Computed values

crystal; symmetry; case; experiment; method; volume [A^3/atom]
L12 TiPt₃; -; -; volume 14.80 Å³/atom (diffraction); MACE-MPA-0 (machine-learned potential); 15
Co-Pt-Al compound CoPt₃Al₆; P3m1, No. 156; ε_biax = +1.6% in the (0001) plane; -; SevenNet-0 (machine-learned potential); 16
cobalt nickel silicide CoNiSi₄; P4/mmm, No. 123; -; -; GGA-PBEsol; 13
lutetium manganese nickel oxide LuMn₃Ni₄O₁₂; Im3̄, No. 204; -; -; PBE+U; 10